Calculated properties

Q: What does PET-OMAD-S (machine-learned potential) give for K$_{2}$PdC$_{2}$ in P$\bar{3}$m1 (at the lattice parameters of Rb$_{2}$PdC$_{2}$)?
A: The bulk modulus B is 26 GPa.

Task: estimate the MACE-MPA-0 (machine-learned potential) result for HfZr$_{2}$CN$_{2}$ in P3m1 (at 6 GPa).
Answer: cell volume per atom 12 Å³/atom

Q: What does PET-OMat-S (machine-learned potential) give for MnAg in R$\bar{3}$m (remark: not the ground state)?
A: The elastic modulus C$_{44}$ is 38.77 GPa, the Voigt-Reuss-Hill Poisson ratio ν$_{VRH}$ is 0.324, the isotropic aggregate V$_{P}$ is 3.922 km/s, the speed of sound (shear waves, polycrystal) is 2.001 km/s and the elastic-constant Debye temperature T$_{D}$ is 261.6 K.

Task: estimate the SevenNet-0 (machine-learned potential) result for ScTaN2F2 in P-4m2 (on the lattice of YTaN2F2).
Answer: lowest zone-centre optic mode frequency (negative when imaginary) -93.88 cm⁻¹

Q: What does GGA-PBE give for Ni$_{6}$Al$_{7}$In$_{2}$ in R3 (+1.2% uniaxial deformation along [1$\bar{1}$00])?
A: The average lateral strain is -0.287 %.

Q: What does MACE-MPA-0 (machine-learned potential) give for In$_{2}$Sc$_{3}$N$_{5}$ in C2/m?
A: The formation energy is -1.0 eV/atom.

Task: estimate the GGA-PBEsol result for In$_{4}$Ga$_{2}$P$_{3}$As$_{3}$ in Cm.
Answer: a 18.07 Å, lattice parameter b 4.111 Å, unit cell dimension c 8.258 Å, mass density 5.096 g/cm3, avg. NN distance r$_{NN}$ 2.490 Å and angle between the a and c axes of the conventional cell 103.2 deg

Q: What does r²SCAN give for a sheet of Bi2TeI2?
A: The mean density of states in a window of roughly ±0.2 eV centred on E$_{F}$ is 0.546 states/eV per atom.

Task: estimate the revPBE result for GeZr$_{2}$O$_{6}$ in Immm (at the lattice parameters of HfZr$_{2}$O$_{6}$).
Answer: calculated E$_{gap}$ 0.8 eV

Task: estimate the GGA-PBE result for AgScTe2 in P4/mmm (at 1 GPa).
Answer: mean density of states in a window of roughly ±0.2 eV centred on E$_{F}$ 0.419 states/eV per atom and enthalpy with the P$\bar{4}$m2 phase taken as zero -34.83 meV atom⁻¹

Q: What does LDA give for SrAg$_{2}$BiP in I4mm (at the lattice parameters of SrPd$_{2}$BiP)?
A: The mean density of states in a window of roughly ±0.2 eV centred on E$_{F}$ is 0.364 states/eV per atom.

Q: What does SevenNet-l3i5 (machine-learned potential) give for Sr$_{2}$NbTiO$_{6}$ in P4/mmm?
A: The Voigt–Reuss–Hill shear modulus is 81.05 GPa, the Hill Young's modulus E$_{H}$ is 208.6 GPa, the elastic modulus C$_{11}$ is 308.7 GPa, the elastic modulus C$_{12}$ is 95.05 GPa, the elastic modulus C$_{13}$ is 91.60 GPa and the elastic modulus C$_{33}$ is 294.0 GPa.

Q: What does r²SCAN give for SrCu2O3 in Cmmm (at 4.5 GPa)?
A: The cell volume per atom is 13 Å³/atom.

Q: What does GGA-PBEsol give for CsZnAs$_{3}$O$_{6}$ in R3?
A: The formation energy is -1.3 eV/atom.

Task: estimate the GGA-PBEsol result for HfZrGe$_{2}$O$_{8}$ in I$\bar{4}$m2.
Answer: mass density 6.440 g/cm3, avg. NN distance r$_{NN}$ 1.812 Å, a 6.690 Å, unit cell dimension c 6.257 Å and average distance from the Ge site to its 4 nearest neighbors 1.751 Å

Q: What does LDA give for NbWS$_{2}$Se$_{2}$ in Cm (remark: doubtful: it includes the strain energy of another functional's geometry)?
A: The formation energy is -0.9 eV/atom.

Task: estimate the r2SCAN+rVV10 result for trigonal Ti₃ReS₇Te in P3m1, No. 156.
Answer: magnetic moment per atom 0.1 μB/atom

Q: What does HSE06@PBE give for strontium zirconium trioxide in Cmcm?
A: The calculated E$_{gap}$ is 5.5 eV.

Task: estimate the GGA-PBEsol result for CPb9 in I-4.
Answer: calculated E$_{gap}$ 0.0 eV

Experimentally, GaAl2N3 (alloy, P63mc) has a band gap of 4.87 eV (film, optical transmittance and reflectance).
Q: What does GLLB-SC give for GaAl$_{2}$N$_{3}$ in P$\bar{3}$m1 (biaxially strained by +2.4% in the (10$\bar{1}$0) plane)?
A: The calculated min. direct gap is 5.004 eV.

Q: What does GGA-PBEsol give for CeNi$_{2}$Ga$_{2}$ in I4/mmm (remark: doubtful)?
A: The mean density of states in a window of roughly ±0.2 eV centred on E$_{F}$ is 1.647 states/eV per atom, the near-E$_{F}$ spin polarization is 27.92 % and the largest atomic spin magnetic moment is 0.421 μ_B.

In the lab, ZnSe (zinc blende, F-43m) shows a highest zone-centre phonon of 205 cm⁻¹ (powder, 300 K, Raman scattering).
Task: estimate the GGA-PBEsol result for 4H-zinc monoselenide (remark: without LO-TO splitting).
Answer: highest phonon wavenumber at q = 0 (without LO–TO splitting) 235 cm⁻¹

Task: estimate the GGA-PBEsol result for PtPd$_{3}$Ni$_{2}$Si$_{3}$ in Amm2 (uniaxially strained by +2% along [001], zero transverse strain).
Answer: mean density of states in a window of roughly ±0.2 eV centred on E$_{F}$ 0.216 states/eV per atom, E$_{strained}$ − E$_{unstrained}$ 4.486 meV atom⁻¹ and uniaxial normal stress (compression negative) 5.451 GPa

As measured, CsPbBr3 (Pm-3m) has a = 5.874 Å (cubic perovskite). As measured, CsPbBr3 (orthorhombic, Pnma) has a density of 4.86 g/cm³.
Task: estimate the GGA-PBE result for cubic caesium lead bromide in Pm$\bar{3}$m.
Answer: a 6.010 Å, mass density 4.434 g/cm3, avg. NN distance r$_{NN}$ 3.254 Å, d$_{min}$(Cs–first shell) 4.250 Å and longest Cs–X distance (X = first-shell neighbor) 4.250 Å

Task: estimate the r²SCAN result for zinc pyroarsenate in C2/m (+1% uniaxial deformation along [010]).
Answer: average electron effective mass 0.30 m₀

Q: What does GGA-PBE give for MgZnHf$_{2}$O$_{6}$ in R3?
A: The formation energy is -2.8 eV/atom.

Q: What does PET-OMAD-S (machine-learned potential) give for vacancy-ordered double perovskite Cs2SnCl6 in Fm-3m (-3% biaxial strain in the (110) plane, other dimensions held)?
A: The lowest zone-centre optic mode frequency (negative when imaginary) is 46.59 cm⁻¹.

Task: estimate the GGA-PBEsol result for BaSrGa$_{2}$As$_{2}$ in Pm.
Answer: formation energy -0.7 eV/atom

Experiment gives unstrained EuO (NaCl type, Fm-3m) a saturation moment per atom of 3.5 μB (0 K).
Task: estimate the GGA-PBE result for rock salt europous oxide (+1% uniaxial deformation along [111]).
Answer: magnetic moment per atom 3.5 μB/atom

In experiments on ZrN (Fm-3m), the shear modulus is 157 GPa (cubic rocksalt), the Young's modulus is 510 GPa (fcc), the C11 is 471 GPa (295 K, neutron scattering) and the C12 is 88 GPa (rock salt).
Task: estimate the revTPSS result for rock salt zirconium(III) nitride in Fm$\bar{3}$m.
Answer: mean density of states in a window of roughly ±0.2 eV centred on E$_{F}$ 0.333 states/eV per atom, mean Fermi speed 10.22 10⁵ m/s, Voigt–Reuss–Hill shear modulus 154.4 GPa, Hill Young's modulus E$_{H}$ 386.9 GPa, elastic modulus C$_{11}$ 575.2 GPa and elastic modulus C$_{12}$ 103.3 GPa

Task: estimate the MACE-MPA-0 (machine-learned potential) result for In$_{4}$Ga$_{3}$P$_{2}$As$_{5}$ in R3m.
Answer: lowest zone-centre optic mode frequency (negative when imaginary) 26.61 cm⁻¹

Q: What does GGA-PBE give for PdNi3Ge2Si2 in Pm (-1% biaxial strain in the (001) plane)?
A: The mean density of states in a window of roughly ±0.2 eV centred on E$_{F}$ is 0.343 states/eV per atom, the E$_{strained}$ − E$_{unstrained}$ is 1.822 meV atom⁻¹ and the average in-plane stress (tensile positive) is -2.035 GPa.